{"compound": "2H-tungsten(IV) selenide", "system": "uniaxial strain ε = -1% along [0001]", "method": "DFT (LDA)", "average volume per atom [Å3/atom]": 19.3, "observed": "unstrained WSe2 (P63/mmc): volume = 20.26 Å³/atom (diffraction)"}
{"compound": "Sn3Si4C3", "space_group": "R3m", "system": "+1% biaxial strain in the (0001) plane", "method": "DFT-HSE06", "average volume per atom [Å3/atom]": 18.0}
{"compound": "Ba3P2O2S6", "space_group": "P-3m1", "method": "DFT (LDA)", "E_form [eV/atom]": -1.92}
{"compound": "ordered Sn0.5Si0.5O2", "space_group": "Cmmm", "system": "uniaxial strain ε = +2% along [001]", "method": "DFT-r2SCAN", "lowest zone-center optical phonon frequency (negative if imaginary) [cm⁻¹]": 156.4, "average lattice thermal conductivity of the isotopically pure crystal at room temperature [W/(m K)]": 18.98}
{"compound": "NiTiC", "space_group": "P-62m", "method": "SevenNet-l3i5 (machine-learned potential)", "modulus of rigidity (Hill average) [GPa]": 54.52, "VRH-averaged elastic modulus E [GPa]": 149.4, "elastic constant C11 [GPa]": 233.1, "elastic constant C12 [GPa]": 175.8, "elastic constant C13 [GPa]": 159.1, "elastic constant C33 [GPa]": 272.1}
{"compound": "ordered In0.25Ga0.25Al0.5P", "space_group": "I-4", "method": "B1WC", "ΔH_mix relative to InAlP2 (I-42d) and GaAlP2 (I-42d) [meV per atom]": 7.055}
{"compound": "LuCsS2O8", "space_group": "P-3m1", "method": "RS-DDH", "calculated band-gap energy [eV]": 9.70}
{"compound": "Zn2NbTi", "space_group": "P4/mmm", "method": "PET-MAD-S 1.6 (machine-learned potential)", "modulus of rigidity (Hill average) [GPa]": 57.22, "VRH-averaged elastic modulus E [GPa]": 149.0, "elastic constant C11 [GPa]": 162.6, "elastic constant C12 [GPa]": 95.49, "elastic constant C13 [GPa]": 108.1, "elastic constant C33 [GPa]": 185.4}
{"compound": "InGa2Zr", "space_group": "P4/mmm", "method": "PET-MAD-S 1.6 (machine-learned potential)", "average volume per atom [Å3/atom]": 18.9}
{"compound": "BaSrAg2Ga6", "space_group": "Amm2", "method": "DFT-HSE06", "transverse wave speed c_T in a polycrystalline solid [km s⁻¹]": 2.054, "θ_D^el [K]": 241.2}
{"compound": "Ir6RuZr", "space_group": "P4/mmm", "method": "LDA (VWN)", "density of states N(E) averaged over approximately E_F ± 0.2 eV [states/eV per atom]": 0.812}
{"compound": "SrTiO3 (strontium titanium oxide)", "space_group": "P2_1/m", "system": "uniaxial strain ε = +1.5% along [001]", "method": "DFT-r2SCAN", "a [angstrom]": 5.798, "unit cell dimension b [angstrom]": 3.839, "unit-cell edge length c [angstrom]": 7.954, "density ρ [g/cc]": 3.701, "mean NN distance [angstrom]": 1.956, "shortest Ti nearest-neighbour distance [angstrom]": 1.751, "observed": "unstrained SrTiO3 (isometric, Pm-3m): density = 5.13 g/cm³ (single crystal)"}
{"compound": "ordered Cs0.5Rb0.5VP2", "space_group": "F-43m", "method": "DFT-r2SCAN", "average volume per atom [Å3/atom]": 32.3}
{"compound": "Ag2SrTe2", "space_group": "I4/mmm", "method": "DFT-PBEsol", "K_0 [GPa]": 50}
{"compound": "Li3Ga", "space_group": "Fm-3m", "method": "DFT-r2SCAN", "remark": "doubtful: two programs disagree under PBEsol", "electron-phonon coupling constant λ": 0.625}
{"compound": "ordered Al1.5Ga0.5PBi", "space_group": "C2", "method": "MS2", "remark": "doubtful: it includes the strain energy of another functional's geometry", "E_form [eV/atom]": -0.26}
{"compound": "PdY", "space_group": "Cmcm", "system": "uniaxial strain ε = +1.2% along [010]", "method": "DFT-HSE06", "average volume per atom [Å3/atom]": 22.5}
{"compound": "Lu2C3N6", "space_group": "R32", "system": "+2.25% (10-10) biaxial strain", "method": "DFT-PBEsol", "average volume per atom [Å3/atom]": 15.2, "observed": "unstrained Lu2C3N6 (R32): volume = 15.16 Å³/atom (293 K, diffraction)"}
{"compound": "Mg2CuAl", "space_group": "Amm2", "method": "PET-OMAD-S (machine-learned potential)", "remark": "without LO-TO splitting", "highest optical phonon frequency at Γ [cm⁻¹]": 324}
{"compound": "ordered RuAl0.75Ga0.25", "space_group": "Im-3m", "method": "DFT-r2SCAN", "density of states N(E) averaged over approximately E_F ± 0.4 eV [states/eV per atom]": 0.748, "modulus of rigidity (Hill average) [GPa]": 115.0, "VRH-averaged elastic modulus E [GPa]": 294.7, "frequency of the highest optical mode at Γ in the computed cell [cm⁻¹]": 354.3, "ΔH_mix relative to RuAl (Pm-3m) and RuGa (Pm-3m) [meV per atom]": -4.367, "Hill-averaged Poisson ratio": 0.281}
{"compound": "AgNCO", "space_group": "Cmcm", "method": "r2SCAN+D4", "E_form [eV/atom]": 0.34}
{"compound": "Ba3Al2", "space_group": "P-3m1", "system": "on the lattice of Ba3Mg2", "method": "DFT-r2SCAN", "mean NN distance [angstrom]": 3.592, "⟨d⟩ from the Al site to its 11 NNs [angstrom]": 3.883}
{"compound": "AlB2P2Sb", "space_group": "P3m1", "method": "vdW-DF3-opt2", "average volume per atom [Å3/atom]": 16.8}
{"compound": "PdSi2", "space_group": "Fm-3m", "method": "MS0", "average volume per atom [Å3/atom]": 15.9}
{"compound": "AgAcPH", "space_group": "P4/nmm", "method": "r2SCAN+SOC", "calculated band-gap energy [eV]": 0.25}
{"compound": "ZrHf2Pb3O9", "space_group": "P3m1", "method": "DFT-HSE06", "average volume per atom [Å3/atom]": 14.5}
{"compound": "SnZnCu2Se3S", "space_group": "Cm", "method": "PET-OMat-S (machine-learned potential)", "remark": "without LO-TO splitting", "highest optical phonon frequency at Γ [cm⁻¹]": 288}
{"compound": "AgZnPd4Pt4", "space_group": "C2/m", "method": "PET-MAD-S 1.6 (machine-learned potential)", "average volume per atom [Å3/atom]": 15.1}
{"compound": "SnHfS3Se", "space_group": "Pm", "method": "r2SCAN+D3(BJ)", "lowest zone-center optical phonon frequency (negative if imaginary) [cm⁻¹]": 47.07}
{"compound": "beta-zinc molybdenum oxide", "system": "-4.5% (100) biaxial strain", "method": "DFT-r2SCAN", "elastic strain energy [meV per atom]": 35.68, "mean in-plane stress σ_∥ (positive = tensile) [GPa]": -12.08}
{"compound": "GaFe3N", "space_group": "Pm-3m", "method": "MS0", "average volume per atom [Å3/atom]": 10.0}
{"compound": "IrSbP", "space_group": "P2_1/c", "system": "+3% (001) biaxial strain", "method": "DFT-r2SCAN", "remark": "doubtful", "ε(0)": 26.8}